First-principles data

| compound | space group | case | measured | theory | volume [Å³/atom] |
|---|---|---|---|---|---|
| orthorhombic ZrTiSiGe | Pmm2, no. 25 | - | - | DFT (PBEsol) | 16.5 |
| trigonal LiNbO3 | - | initial space group R3c | volume = 10.61 Å³/atom (293 K, diffraction) | DFT (PBEsol) | 10.5 |